Computed values

| formula | symmetry | system | method | remark | result | measured |
|---|---|---|---|---|---|---|
| ZrSnSe₄ | Imm2 | - | HSE06 hybrid DFT | - | calculated smallest direct gap 1.309 eV | - |
| Ca₂ScTaO₆ | Fm-3m | - | DD-RSH-CAM | - | calculated smallest direct gap 5.889 eV | - |
| C₇H₆Bi₂ | P2₁ | - | GW (G0W0@PBEsol) | - | calculated smallest direct gap 2.459 eV | - |
| Zn3N2 | R-3c | - | HSE12 | - | calculated smallest direct gap 1.361 eV | Zn3N2 (anti-bixbyite, Ia-3): optical gap = 1.49 eV (direct; sputtered polycrystalline film with about 5 at.% oxygen, Tauc plot) |
| C₉H₆FNO₃Te | P-1 | - | r2SCAN+D3(BJ)-ATM | - | calculated smallest direct gap 1.661 eV | - |
| ordered Ga₀.₄Al₀.₆P₀.₂As₀.₈ | Imm2 | constrained to the In₂Al₃PAs₄ lattice | GW (G0W0@r2SCAN) | - | calculated smallest direct gap 1.803 eV | - |
| Ba₃SrNb₂O₉ | P-3m1 | +2.25% [0001]/[11-20] shear strain | HSE06 hybrid DFT | - | calculated smallest direct gap 4.484 eV | - |
| ordered MgAs₀.₅P₃.₅ | P1 | uniaxially strained by -2% along [001] | B3LYP | - | calculated smallest direct gap 1.738 eV | - |
| Ag₃AuCd₂O₈ | P-1 | under biaxial strain of -3.6% in the (010) plane | HSE06 hybrid DFT | - | calculated smallest direct gap 2.056 eV | - |
| Ag₃PS₄ | Pmn2₁ | uniaxially strained by -3.6% along [010] | GLLB-SC | - | calculated smallest direct gap 2.300 eV | unstrained Ag3PS4 (Pmn21): band gap = 2.43 eV (powder, diffuse reflectance) |
| SeO₂ | P2₁ | - | QSGW | - | calculated smallest direct gap 6.061 eV | - |
| Ga3PAsSb | P3m1 | on the lattice of Al3PAsSb | B3LYP | doubtful: the run may have ended in a false, metastable or unconverged electronic or spin state | calculated smallest direct gap 0.329 eV | - |
| Li₂HgSiS₂Se₂ | Fmm2 | - | BEEF-vdW | - | calculated smallest direct gap 1.485 eV | - |
| Cs2KGaF6 | Fm-3m | - | HSE06 hybrid DFT | - | calculated smallest direct gap 8.489 eV | - |
| BaLaS₂Cl | P4/nmm | - | revPBE0 | - | calculated smallest direct gap 1.859 eV | - |
| Pb₂ZrSnO₆ | Pmm2 | under biaxial strain of -1% in the (001) plane | evGW@r2SCAN | - | calculated smallest direct gap 4.076 eV | - |
| C₆H₈B₂Te₄ | P-1 | 1 GPa | HSE06+D3 | - | calculated smallest direct gap 2.063 eV | - |
| CH6BF4N3 | R3m | at 2 GPa | HSE06+D3 | - | calculated smallest direct gap 7.444 eV; hole mass (harmonic mean over directions) 3.146 m_e | CH6BF4N3 (R3m) at ambient pressure: optical gap = 6.42 eV (UV transmission cut-off edge) |
| 3R-GaSe | - | uniaxially strained by +1.5% along [11-20], zero transverse strain | optB88-vdW | - | calculated smallest direct gap 0.803 eV | unstrained GaSe (R3m): band gap = 2.1 eV (Photoluminescence) |
| Y₂C₃N₆ | C2/m | uniaxially strained by -1% along [010] | HSE06 hybrid DFT | - | calculated smallest direct gap 3.812 eV; energy relative to the unstrained cell 0.498 meV/atom; uniaxial stress, positive in tension -1.102 GPa | - |
| K₃RbCdP₂ | R3m | - | M06-SX | - | calculated smallest direct gap 1.306 eV | - |
| C26H12S8 | P-1 | - | HSE12 | - | calculated smallest direct gap 2.329 eV | - |
| Cs₂PbCl₄ | C2/m | - | DFT-LDA | - | calculated smallest direct gap 3.280 eV | - |
| 2H-GaS | - | uniaxially strained by -0.75% along [11-20] | r2SCAN+D4 | - | calculated smallest direct gap 2.354 eV | unstrained GaS (hexagonal layered, P63/mmc): smallest direct gap = 3.1 eV |
| Li₅HCl₄ | I4/mmm | - | HSE03 | - | calculated smallest direct gap 5.644 eV | - |
| P4SeO7 | P-1 | at 6 GPa | HSE06+D3(BJ) | - | calculated smallest direct gap 3.966 eV | - |
| NaClF | I4/mmm | - | SCAN0 | - | calculated smallest direct gap 4.828 eV | - |
| C₂H₉N₄O₄As | Cc | 1 GPa | DD-r2SCANH | - | calculated smallest direct gap 8.505 eV | - |
| AuCd₂AlTe₄ | I-42m | - | HSE06 hybrid DFT | - | calculated smallest direct gap 1.269 eV; hole mass (harmonic mean over directions) 0.267 m_e | - |
| SrSe₂ | C2/c | - | HSE06 hybrid DFT | doubtful: differences from other cells or methods may come from unequal k-meshes, smearings or other settings | calculated smallest direct gap 1.290 eV | - |
| AlN | F-43m | +1.5% shear strain between [110] and [001] | HSE06 hybrid DFT | - | calculated smallest direct gap 5.528 eV; hole mass (harmonic mean over directions) 0.652 m_e; energy relative to the unstrained cell 1.427 meV/atom; shear stress 2.941 GPa | AlN (F-43m): smallest direct gap = 5.93 eV (film, spectroscopic ellipsometry) |
| CdBiAsO5 | P-1 | +3% biaxial strain in the (001) plane | mBJ | - | calculated smallest direct gap 4.699 eV | - |